Simulation summary

Zr3CN2 (P-3m1) was studied in PBEsol, where its average volume per atom equals 12.1 Å3/atom. Within LDA, BaCuAgVS4 (C2) is found to have a magnetic moment of 0.13 μ_B/atom. Within PBEsol, rhombohedral nickel subselenide (R32) is found to have an average volume per atom of 14.5 Å3/atom. In the lab, it shows a volume of 15.21 Å³/atom (diffraction). bismuth selenide bromide (P63mc) was studied in rVV10, where its frequency of the lowest Γ-point optical mode (negative values denote imaginary frequencies) equals 20.68 1/cm. Within SCAN, ordered Sc3Si0.5Ge0.5C (Fm-3m) is found to have an average DOS within approximately ±0.2 eV of the Fermi level of 0.452 states/eV per atom. BaPbSO6 (P312) was studied in PBEsol (remark: without LO-TO splitting), where its top zone-centre optical mode equals 690 1/cm. Within Stillinger-Weber (force field), ordered Cd0.2Hg0.2Zn0.6Te (Imm2) (remark: without LO-TO splitting) is found to have a top zone-centre optical mode of 269 1/cm. AgCuZn4 (C2/m) was studied in PBEsol (remark: without LO-TO splitting), where its top zone-centre optical mode equals 214 1/cm. MoO2I2 (C2/c) (at 2 GPa) was studied in r2SCAN+rVV10, where its unit-cell parameter a equals 16.73 Å, its b-axis length equals 3.887 Å, its c equals 7.391 Å, its mass density equals 5.410 g/cm3, its nearest-neighbor distance averaged over all atoms equals 2.144 Å and its smallest first-neighbour distance of oxygen equals 1.730 Å. Within PBEsol, CsAcSe2 (P63/mmc) is found to have a bulk modulus of 32 GPa. Ga2PN (P4/mmm) (+2.4% biaxial strain in (001), no Poisson relaxation) was studied in PET-OMAD-S (machine-learned potential), where its frequency of the lowest Γ-point optical mode (negative values denote imaginary frequencies) equals -264.7 1/cm. Within r2SCAN, ordered Mg0.5Zn0.5O (I-42d) is found to have a mass density of 4.279 g/cm3, a nearest-neighbor distance averaged over all atoms of 1.968 Å, a unit-cell parameter a of 4.541 Å, a c of 9.161 Å and a mean distance d_avg of the 4 nearest atoms from the Mg site of 1.965 Å. Cu2Ga3 (P-3m1) (under uniaxial strain of +0.75% in the [0001] direction) was studied in PBEsol, where its average volume per atom equals 14.9 Å3/atom. Within PET-OMAD-S (machine-learned potential), TiTaW4 (Cmmm) is found to have a formation energy per atom of -0.09 eV/atom. In3Al2N4As (R3m) was studied in MS-B86bl (remark: doubtful), where its average DOS within approximately ±0.2 eV of the Fermi level equals 0.055 states/eV per atom. Within HSE06, Ag4Zn (Immm) is found to have an average DOS within approximately ±0.2 eV of the Fermi level of 0.229 states/eV per atom. Cu4ZrS4 (I-42m) (+0.8% (110) biaxial strain) was studied in HISS, where its calculated Eg equals 3.22 eV. Within PBEsol, TiTa2V3N6 (P3m1) is found to have a single-crystal elastic constant C33 of 872.6 GPa, a single-crystal elastic constant C44 of 225.9 GPa, a νH of 0.213, a longitudinal sound speed in the polycrystalline material of 8.283 km/s, a transverse acoustic velocity vT in polycrystalline form of 4.999 km/s and a ΘD (elastic) of 780.9 K. Within SCAN+rVV10, WHfO4 (Imm2) is found to have an average DOS within approximately ±0.2 eV of the Fermi level of 0.443 states/eV per atom. Within r2SCAN, MgTiRhAl (F-43m) is found to have a unit-cell parameter a of 6.226 Å, a mass density of 5.560 g/cm3 and a nearest-neighbor distance averaged over all atoms of 2.696 Å. Within PBEsol, Cs2PdF6 (P-3m1) (external pressure of 5 GPa) is found to have an average volume per atom of 15.9 Å3/atom. As measured, Cs2PdF6 (Fm-3m) at ambient pressure has a volume of 20.25 Å³/atom (diffraction). TaWMo4 (C2/m) was studied in r2SCAN, where its calculated Eg equals 0.00 eV. MnCr2SnO6 (R3) was studied in PBEsol, where its magnetic moment equals 0.10 μ_B/atom. Ba2Ta2O7 (Imma) (sheared by +3.6% between the [001] and [010] axes) was studied in DD-r2SCANH, where its calculated Eg equals 5.24 eV.